Compound  Space group  Case  expt.  Theory  Result
stishovite (SiO2)  P4_2/mnm  temperature: 300, bands: hse06, carriers: electrons, doping: 19  optical gap = 8.75 eV (single crystal, 290 K, optical absorption threshold)  derived from HSE06 and from r2SCAN's bands fitted to HSE06's (with spin-orbit coupling)  calculated band gap including spin-orbit coupling 7.66 eV
Zn3Si2As6H4  Fdd2  -  -  r2SCANh  calculated band gap including spin-orbit coupling 2.26 eV; energy above the lowest-energy combination of other phases 48 meV atom⁻¹
Cs28HgZn7P14  R-3  -  -  DFT-HSE06  calculated band gap including spin-orbit coupling 1.51 eV; ρ 3.70 g/cm³; energy above the lowest-energy combination of other phases 28 meV atom⁻¹
Ga5As5H5IBr4  Pmn21  -  -  DFT-HSE06  calculated band gap including spin-orbit coupling 2.75 eV